Computed values

BeI2 [I41/acd]
functional: revPBE+D3
volume per atom: 30.9 Å³ per atom
lab value: volume 33.01 Å³/atom (diffraction)

NaInTe2 [I4/mcm]
functional: HSE06
theoretical minimum direct band gap: 1.59 eV

chalcopyrite CdSnAs2
functional: RPBE
longitudinal elastic wave velocity: 3.71 km s⁻¹
transverse sound velocity: 2.06 km s⁻¹
Debye characteristic temperature: 217 K
lab value: transverse speed of sound 2.06 km/s, Debye temperature 223 K (from elastic constants)

Zr2SnC MAX phase [P63/mmc]
functional: r²SCAN+rVV10
isotropic modulus of rigidity: 88.8 GPa
E (polycrystalline average): 220 GPa
Poisson's ratio of a randomly oriented polycrystal: 0.239
stiffness matrix element C11: 245 GPa
stiffness matrix element C12: 69.4 GPa
stiffness matrix element C13: 96.1 GPa
lab value: Young's modulus 178 GPa (211 MAX phase)

Rh2S3 [Pbcn], on the r2SCAN structure
functional: DD-RSH-CAM with spin-orbit coupling
theoretical minimum direct band gap: 0.98 eV
lab value: band gap 0.8 eV (orthorhombic, thermal gap)

NdN [Fm-3m]
functional: r²SCAN0
length of lattice vector a: 5.145 Å
lab value: a = 5.14 Å (NaCl type, structure type probable)

wurtzite AlN [P63mc]
functional: optB88-vdW
remark: without LO-TO splitting
maximum zone-center phonon frequency (no LO-TO splitting): 717 1/cm
lab value: AlN (F-43m): highest zone-centre phonon 646 cm⁻¹ (film, infrared spectroscopic ellipsometry)

rutile MnF2 [P42/mnm]
functional: rev-vdW-DF2
stiffness matrix element C33: 155 GPa
stiffness matrix element C44: 25.8 GPa
stiffness matrix element C66: 65.7 GPa
lab value: C33 167.6 GPa (rutile, single crystal, resonance frequency), C44 30.9 GPa (295 K, average of earlier room-temperature measurements), C66 69.4 GPa (rutile, single crystal, resonance frequency)

η-AuSn4 [Ccce]
functional: HSEsol
formation energy: -0.04 eV atom⁻¹
lab value: AuSn4 (Aea2): formation enthalpy -39.5 kJ/mol (by solution calorimetry)

marcasite-type OsP2 [Pnnm]
functional: HSE06+D3
length of lattice vector a: 5.045 Å
cell parameter along the b axis: 5.840 Å
cell parameter along the c axis: 2.871 Å
lab value: a = 5.084, b = 5.874, c = 2.904 Å (single crystal, 120 K, single-crystal X-ray diffraction, on the paper's own axes)

double perovskite Ba2YbTaO6
functional: B3LYP
length of lattice vector a: 8.475 Å
lab value: a = 8.39 Å (diffraction)

phenakite-type Li2MoO4
functional: PBEsol
volume per atom: 13.5 Å³ per atom
lab value: volume 13.49 Å³/atom (150 K, diffraction)